Simulation summary

Calculations on GdScCu4 (space group Pmma) (1 + 1 superlattice) with r2SCAN yield a volume of 16.6 Å³ per atom.

Calculations on orthorhombic CuNi2Sn (space group Amm2, No. 38) with SOGGA yield a N(E) within ~0.4 eV of EF of 0.588 states/eV per atom.

Calculations on SrCaMgH6 (space group P-3m1) (2 + 2 superlattice) with HSE06 yield an enthalpy of formation of -0.46 eV atom⁻¹.

With r2SCAN+D3(BJ), we obtain for monoclinic AsBiGe2Se2 (space group P2_1/m, No. 11) ((2+2) SL) a volume of 27.2 Å³ per atom.

Calculations on orthorhombic Ag2AlGaPd4 (space group Pmmm, No. 47) ((2+2) SL) with HSE06 yield a calculated Eg of 0.00 eV.

Calculations on PtInSi (space group P4/nmm) with PBEsol yield a N(E) within ~0.4 eV of EF of 0.329 states/eV per atom.

With PET-OMat-S (machine-learned potential), we obtain for SrNi2Ge (space group R-3m) a volume of 19.4 Å³ per atom.

With PBEsol, we obtain for orthorhombic Co2FeMnSi2 (space group Pmc2_1, No. 26) ((1+1) SL) a N(E) within ~0.4 eV of EF of 0.810 states/eV per atom, a spin polarization ratio near the Fermi energy of -25.41 % and a highest spin magnetic moment among all atomic sites of 2.666 μB.

With WC, we obtain for rhombohedral Ag2BaGa (space group R-3m, No. 166) (remark: doubtful: it includes the strain energy of another functional's geometry) an enthalpy of formation of -0.26 eV atom⁻¹.

When N2W (R-3m) is measured, the volume is 13.18 Å³/atom (diffraction). Calculations on hexagonal N2W (space group P-6m2, No. 187) with optB86b-vdW yield a volume of 9.6 Å³ per atom.

With r2SCAN, we obtain for tetragonal AgHf2MgPd2Zr2 (space group P4mm, No. 99) ((1+1) SL) a volume of 19.4 Å³ per atom.

With MACE-MPA-0 (machine-learned potential), we obtain for CoCuAuNi2 (space group P4mm) (1 + 1 superlattice) an enthalpy of formation of 0.12 eV atom⁻¹.